SnSi₁₁ (tin silicide) in No. 8, point defect Ga_Si (site 1 of 11), Ga doping level: 4.55%; r²SCAN; computed widest gap near the Fermi level: 0.416 eV; computed gap between filled and empty levels: 0.000 eV
Sn₂Si₃GeN₈ in No. 6; HSE06@PBE; computed widest gap near the Fermi level: 3.398 eV; computed gap between filled and empty levels: 3.398 eV
Ba₂ZrTiO₆ (barium zirconium titanium oxide) in No. 225; HSE06; computed widest gap near the Fermi level: 3.908 eV; computed gap between filled and empty levels: 3.908 eV; vs experiment: Ba2ZrTiO6 (alloy, Pm-3m): band gap 3.3 eV (diffuse reflectance)
InGaAl₂O₆ (indium gallium aluminum oxide) in No. 146, neutral point defect V_Al (site 2 of 2), cell size N_atoms = 40; PBEsol; computed widest gap near the Fermi level: 2.880 eV; computed gap between filled and empty levels: 0.000 eV
Ge2STe in Cm, neutral Te-on-S antisite, 36-atom cell; HSE06; computed widest gap near the Fermi level: 0.823 eV; computed gap between filled and empty levels: 0.823 eV
HfZrS₄ (hafnium zirconium sulfide) in No. 10, neutral point defect Zr_Hf, cell size N_atoms = 24; optB88-vdW; computed widest gap near the Fermi level: 0.914 eV; computed gap between filled and empty levels: 0.914 eV
Na₄BaS₂Br₂ in No. 123; HSE06; computed widest gap near the Fermi level: 3.185 eV; computed gap between filled and empty levels: 3.185 eV
Ga₅AlP₂As₄ in No. 146, neutral point defect Al_Ga (next to 4 As), cell size N_atoms = 24; PBE+D3; computed widest gap near the Fermi level: 0.909 eV; computed gap between filled and empty levels: 0.909 eV
In₅PAs₄ in No. 8, neutral point defect V_As (site 3 of 4), cell size N_atoms = 30; r²SCAN; computed widest gap near the Fermi level: 0.293 eV; computed gap between filled and empty levels: 0.000 eV
MgCdZn₄O₆ (magnesium cadmium zinc oxide) in No. 8, neutral point defect Oᵢ, cell size N_atoms = 24; PBE+D3(BJ); computed widest gap near the Fermi level: 0.917 eV; computed gap between filled and empty levels: 0.917 eV
BiAsO₄ in No. 88, neutral point defect V_O, cell size N_atoms = 24; PBE0; computed widest gap near the Fermi level: 4.734 eV; computed gap between filled and empty levels: 4.734 eV
KO₃Br in No. 160, neutral point defect Brᵢ, cell size N_atoms = 45; r2SCAN0 (remark: doubtful); computed widest gap near the Fermi level: 3.439 eV
BaCuB₂O₅ in No. 5, neutral point defect Hᵢ, cell size N_atoms = 27; PBE+D3 (remark: doubtful: the moment doesn't fit the electron count, so bands are partly filled on this k-mesh); computed widest gap near the Fermi level: 2.038 eV; computed gap between filled and empty levels: 0.000 eV
Y₂GeSiO₇ in No. 8, point defect Cl_O (site 1 of 5), substitution level 1/21; r2SCAN+rVV10; computed widest gap near the Fermi level: 1.705 eV; computed gap between filled and empty levels: 1.280 eV
BiSbSe2Te in R3m, P substituting for Te, 1 in 7; rVV10; computed widest gap near the Fermi level: 0.334 eV; computed gap between filled and empty levels: 0.000 eV; vs experiment: undoped BiSbSe2Te (tetradymite solid solution, R-3m): band gap 0.3 eV (77 K, scanning tunneling spectroscopy)
PbSn₃O₈ (lead tin oxide) in No. 65, neutral point defect V_Sn (site 1 of 2), cell size N_atoms = 24; HSEsol (remark: doubtful); computed widest gap near the Fermi level: 0.569 eV